With r2SCAN+U+rVV10, we obtain for FeBr2Cl (C2/c) a ρ_calc of 4.33 g/cm³ and a signed distance to the hull of all other phases (positive above) of 87 meV/atom. Calculations on Hg3CrO2F6 (R-3m) with r2SCAN+U+rVV10 yield a formation energy per atom of -1.8 eV atom⁻¹. Calculations on ZrNbGe (P4/nmm) with DFT (r2SCAN) yield a ρ_calc of 7.60 g/cm³, a signed distance to the hull of all other phases (positive above) of 12 meV/atom, an E_coh of 6.10 eV atom⁻¹ and a density of states at the Fermi energy of 0.41 per eV per atom. With DFT (r2SCAN), we obtain for Hg (P63/mmc) (no spin) a ρ_calc of 11.87 g/cm³, an E_coh of 0.47 eV atom⁻¹ and a density of states at the Fermi energy of 0.041 per eV per atom. In the lab, Hg (solid, R-3m) shows a density of 14.19 g/cm³ and a cohesive energy of 65 kJ/mol. With r2SCANh, we obtain for ordered Mg0.75Zn0.25S (P2/m) a formation energy per atom of -1.5 eV atom⁻¹. With r2SCAN+U, we obtain for CaCo4O5 (Pna21) an average volume per atom of 13 A^3/atom. Calculations on M′-samarium tantalate with DFT (r2SCAN) yield an average volume per atom of 13 A^3/atom. Calculations on Mg3Co2H12 (P-4m2) with DFT (r2SCAN) yield a formation energy per atom of -0.3 eV atom⁻¹. Calculations on SrPb3 (I4/mmm) with DFT (LDA) yield an average volume per atom of 29 A^3/atom. As measured, SrPb3 (P4/mmm) has a volume of 30.84 Å³/atom (diffraction). With DFT (r2SCAN), we obtain for Ba4Mo13O14N7 (P4/mmm) (no spin) a bulk modulus K of 237 GPa. Calculations on Heusler LiPd2Ge (Fm-3m) with DFT-PBE yield a ρ_calc of 8.64 g/cm³, an E_coh of 3.79 eV atom⁻¹ and a density of states at the Fermi energy of 0.46 per eV per atom. With r2SCAN+U, we obtain for Tl2MnF6 (F-43m) a net spin moment of 0.0 Bohr magnetons per atom. With r2SCAN+U+rVV10, we obtain for Mn2(PO4)(OH)·5H2O (P1) a theoretical minimum direct band gap of 3.49 eV. Calculations on Ac2CoMnO6 (C2/m) (transition: Curie) with r2SCAN+U fit to orders yield a paramagnetic Curie temperature θp by total-energy mapping of magnetic orders of 470 K, a width of the magnon spectrum from mapping the energies of magnetic orders onto a spin model of 184 meV and a spin-wave stiffness constant from a fit to the energies of magnetic configurations of 116 meV Å². With DFT (r2SCAN), we obtain for lithium magnesium germanate (Li2MgGeO4) (Pmn21) a net spin moment of 0.0 Bohr magnetons per atom. Calculations on Na2Pb6Te7 (Fm-3m) with r2SCAN+rVV10 yield a net spin moment of 0.0 Bohr magnetons per atom.